Calculated properties

Compound	Space group	System	Theory	Computed minimum direct energy gap [eV]	measured
NaCuBrI	P3m1	(11-20) surface, 4.3 Å film	AM05	2.867	-
CuAsO4	I41md	(110) surface, 6.7 Å film	PBEsol+U	0.609	-
F6MgZn2	#162	(10-10) slab, 17.7 Å thick layer	r²SCAN+D4	5.270	-
La3NPSb	#11	(110) slab, 11.5 Å thick layer	HSE06	0.879	-
AlBCu2S4	#82	-	HSE06	3.022	-
OZn	#108	(110) slab, 13.5 Å thick layer	r²SCAN+rVV10	1.596	bulk OZn (hexagonal, P63mc): band gap 3.3 eV
BCuO2	#122	(110) slab, 12.2 Å thick layer	HISS	4.068	-
BiSbSeTe2	#8	two-dimensional crystal, 2-layer	rVV10	0.470	-
Ag2GeHgSSe3	#8	(010) slab, 4.1 Å thick layer	WC	1.896	-
Mg2HgS3	Fdd2	-	HSE06	2.754	-
HfN2OZr	#107	(100) slab, 4.0 Å thick layer	PBEsol	3.298	-
Ga3P2As	Cc	(010) surface, 5.8 Å film	r²SCAN+D4	0.933	-
O6SrV2	#12	(010) slab, 5.4 Å thick layer	HSE06	3.747	-
CN2Zn	#122	(110) slab, 9.3 Å thick layer	HISS	5.601	-
Sr5Sn2	-	(001) film, about 8 Å thick, with Pb for the outermost Sn	HSE06	0.251	-
Cs2ZnSnTe4	I-42m	(100) surface, 13.5 Å film	r²SCAN+SOC	1.337	-
Ga3In3S2Te4	#8	two-dimensional crystal, 2-layer	HSE06+D3	1.946	-
Rb2HgO2	I4/mmm	-	PBEsol+D3(BJ)	2.154	-
Bi2Se2Te	#160	-	PBEsol+D3	0.399	Bi2Se2Te (alloy, R-3m): band gap 0.25 eV (ARPES at 10-80 K)
Cd3MgSe3Te	#156	(11-20) slab, 6.5 Å thick layer	HISS	2.922	-
ordered Hf0.5Ti0.5S2	#12	two-dimensional crystal, thickness 1 layer	rVV10	0.485	-
orthorhombic CdCu2GeSe4	-	-	HSE06	0.995	band gap 1.2 eV (wurtz-stannite, 300 K, direct)
Ag2ZnSiO4	I-4	-	PBEsol	0.629	-
BaF4Mg	-	thin film exposing the (010) face, thickness of about 7 Å, with substitution of the outermost F by Cl	HISS	4.961	-
SnHg3Se4	Pmn21	(110) surface, 11.4 Å film	rev-vdW-DF2	1.043	-
Cs3F6Ga	#148	(11-20) slab, 6.7 Å thick layer	HISS+SOC	7.652	-
F2O6P2Ti	#147	-	r2SCAN	3.314	-
BaO3Ti	#11	(001) slab, 6.3 Å thick layer	HSE06	5.301	bulk BaO3Ti (tetragonal, P4mm): smallest direct gap 3.05 eV (single crystal, 298 K, from k^2 extrapolation, optical absorption edge)
Al2As2InN	#156	(11-20) slab, 9.6 Å thick layer	N12-SX	1.388	-
α-V2O5	Pmmn	(100) surface, 8.8 Å film	HSEsol	3.067	bulk V2O5 (Pmmn): smallest direct gap 2.3 eV (powder, diffuse reflectance)
Mg2N3Ta	#15	(110) slab, 9.9 Å thick layer	BLYP	2.023	-
Br2Cl4PdTl2	#139	(100) slab, 13.9 Å thick layer	HSEsol	1.732	-